crystal & space group & case & method & remark & result & experiment \\
\hline
Cd5STe4 & Imm2 & - & HSE06 & - & lattice constant a 4.543 Å; lattice constant b 22.78 Å; lattice constant c 6.402 Å; density 5.537 g/cm³; mean distance to the nearest neighbour 2.726 Å; shortest distance between two atoms 2.567 Å & - \\
NaBH3 & P-1 & - & r2SCAN & - & lattice constant a 4.439 Å; lattice constant b 4.794 Å; lattice constant c 5.489 Å & - \\
GeTe2 & I-42d & - & PBEsol & - & lattice constant a 5.832 Å; lattice constant c 11.19 Å; density 5.720 g/cm³; mean distance to the nearest neighbour 2.611 Å; shortest distance between two atoms 2.611 Å & - \\
SnGe6 & Imm2 & - & r2SCAN & - & lattice constant a 4.103 Å; lattice constant b 28.80 Å; lattice constant c 5.799 Å & - \\
SrBiO3 & C2/c & - & r2SCAN & - & lattice constant a 10.58 Å; lattice constant b 6.048 Å; lattice constant c 10.33 Å & - \\
Ra2VNbO6 & I4/mmm & La substituting for Ra (La_Ra), sublattice concentration 1/6 & PBEsol & not the ground state & lattice constant a 5.720 Å; lattice constant c 8.053 Å; mean distance from the doped site to its 12 nearest neighbours 2.775 Å; change in volume per atom -1.101 % & - \\
ZrNb3Al2C2 & P3m1 & - & r2SCAN & - & lattice constant a 3.150 Å; lattice constant c 14.13 Å; density 6.122 g/cm³; mean distance to the nearest neighbour 2.373 Å; shortest distance between two atoms 2.188 Å & - \\
ordered Ge0.8Si0.2 & Cm & - & r2SCAN & - & lattice constant a 13.18 Å; lattice constant b 3.977 Å; lattice constant c 9.734 Å & - \\
orthorhombic ZnGeN2 & - & - & r2SCAN & - & lattice constant a 5.453 Å; lattice constant b 6.434 Å; lattice constant c 5.193 Å; density 6.052 g/cm³; mean distance to the nearest neighbour 1.900 Å; mean distance from Ge to its 4 nearest neighbours 1.863 Å & a = 6.44, b = 5.467, c = 5.191 Å (ordered orthorhombic, wurtzite-derived, Pna21 setting, x-ray diffraction, on the paper's own axes) \\
GeGa2O4 & Ama2 & H substituting for O (H_O) (site 1 of 3), sublattice concentration 1/24 & r2SCAN & - & lattice constant a 8.236 Å; lattice constant b 9.967 Å; lattice constant c 5.081 Å; mean distance from the doped site to its 2 nearest neighbours 1.747 Å; change in volume per atom 1.374 % & - \\
Ni12AlSi3 & P4/mmm & Pt substituting for Ni (Pt_Ni) (site 3 of 5), Pt doping level: 4.17% & r2SCAN & - & lattice constant a 3.500 Å; lattice constant c 14.01 Å; mean distance from the doped site to its 12 nearest neighbours 2.515 Å; change in volume per atom 1.910 % & - \\
ordered WS1.5Se0.5 & P21/m & N substituting for S (N_S) (site 2 of 3), N doping level: 8.33% & r2SCAN+D3(BJ) & - & lattice constant a 5.518 Å; lattice constant b 3.190 Å; lattice constant c 12.59 Å; mean distance from the doped site to its 3 nearest neighbours 2.005 Å; change in volume per atom -1.056 % & - \\
CuInSiO4 & Imma & Al substituting for Si, 1 in 6 & r2SCAN & - & lattice constant a 5.768 Å; lattice constant b 6.800 Å; lattice constant c 7.827 Å; mean distance from the doped site to its 4 nearest neighbours 1.799 Å; change in volume per atom -0.500 % & - \\
SrMg5Te6 & C2/m & - & HSE06 & - & lattice constant a 7.428 Å; lattice constant b 12.89 Å; lattice constant c 7.420 Å; density 4.834 g/cm³; mean distance to the nearest neighbour 2.923 Å; β of the conventional cell 109.5 ° & - \\
CaPt4Ge2 & P42/mnm & - & r2SCAN & - & lattice constant a 7.842 Å; lattice constant c 3.928 Å & - \\
NiCu & R-3m & - & r2SCAN & - & lattice constant a 2.483 Å; lattice constant c 49.01 Å & - \\
Cs5Br3I2 & C2/m & - & HSE06 & - & lattice constant a 19.00 Å; lattice constant b 5.227 Å; lattice constant c 13.62 Å & - \\
USb2 & P4/nmm & Sn substituting for Sb (8-fold site), 1 in 16 & PBEsol & - & lattice constant a 4.254 Å; lattice constant c 8.499 Å; mean distance from the doped site to its 8 nearest neighbours 3.122 Å; change in volume per atom -0.132 % & - \\
YAuCuSi2 & I-4m2 & - & r2SCAN & - & lattice constant a 4.070 Å; lattice constant c 10.23 Å; density 7.952 g/cm³; mean distance to the nearest neighbour 2.532 Å; shortest distance between two atoms 2.308 Å & - \\
Na2GaI3 & C2/m & - & HSE06 & - & lattice constant a 8.027 Å; lattice constant b 13.93 Å; lattice constant c 4.628 Å & - \\
Sr5Ca2 & C2/m & La substituting for Ca (La_Ca), sublattice concentration 1/8 & r2SCAN & - & lattice constant a 13.28 Å; lattice constant b 5.918 Å; lattice constant c 9.426 Å; mean distance from the doped site to its 12 nearest neighbours 4.174 Å; change in volume per atom -0.477 % & - \\
Hf2ZrPd4Si4 & Immm & - & r2SCAN & - & lattice constant a 3.967 Å; lattice constant b 6.779 Å; lattice constant c 13.04 Å; density 9.341 g/cm³; mean distance to the nearest neighbour 2.524 Å; shortest distance between two atoms 2.392 Å & - \\
PbBiO2Cl & P21/m & As substituting for Bi (As_Bi), sublattice concentration 1/8 & HSE06 & - & lattice constant a 5.627 Å; lattice constant b 5.539 Å; lattice constant c 6.917 Å; mean distance from the doped site to its 4 nearest neighbours 1.938 Å; change in volume per atom -0.833 % & - \\
Fe4CoPt3 & C2/m & - & r2SCAN & - & lattice constant a 5.488 Å; lattice constant b 5.489 Å; lattice constant c 7.615 Å & - \\
Cu2AsO4 & I41/amd & - & r2SCAN & - & lattice constant a 5.622 Å; lattice constant c 10.06 Å & - \\
Nb3Ir & Pm-3n & Ag substituting for Ir (Ag_Ir), sublattice concentration 1/8 & r2SCAN & - & lattice constant a 5.159 Å; mean distance from the doped site to its 12 nearest neighbours 2.926 Å; change in volume per atom 0.549 % & - \\
Mn2Co3Ga & P-3m1 & Al substituting for Ga, 1 in 6 & PBEsol & - & lattice constant a 3.975 Å; lattice constant c 9.759 Å; mean distance from the doped site to its 8 nearest neighbours 2.442 Å; change in volume per atom -0.039 % & - \\
Sc2TiZnN & P2/m & Al substituting for Zn (Al_Zn), sublattice concentration 1/6 & r2SCAN & - & lattice constant a 4.134 Å; lattice constant b 4.361 Å; lattice constant c 4.363 Å; mean distance from the doped site to its 12 nearest neighbours 3.029 Å; change in volume per atom 0.212 % & - \\
ScGe & C2/c & Sn substituting for Ge (Sn_Ge), sublattice concentration 1/14 & r2SCAN & - & lattice constant a 4.029 Å; lattice constant b 10.15 Å; lattice constant c 3.795 Å; mean distance from the doped site to its 9 nearest neighbours 2.896 Å; change in volume per atom 1.778 % & - \\
WPd2Ag & P4/mmm & Au substituting for Ag (Au_Ag), Au doping level: 25% & r2SCAN & - & lattice constant a 2.783 Å; lattice constant c 8.040 Å; mean distance from the doped site to its 12 nearest neighbours 2.853 Å; change in volume per atom 0.238 % & - \\
Ag3SiTe4 & I-42m & Ga substituting for Si (Ga_Si), sublattice concentration 1/5 & r2SCAN & - & lattice constant a 6.241 Å; lattice constant c 12.56 Å; mean distance from the doped site to its 4 nearest neighbours 2.631 Å; change in volume per atom 0.173 % & - \\
Ti5Ta3N4 & P4mm & Nb substituting for Ti (site 1 of 5), 1 in 20 & r2SCAN & - & lattice constant a 3.067 Å; lattice constant c 16.09 Å; mean distance from the doped site to its nearest neighbour 2.311 Å; change in volume per atom 0.240 % & - \\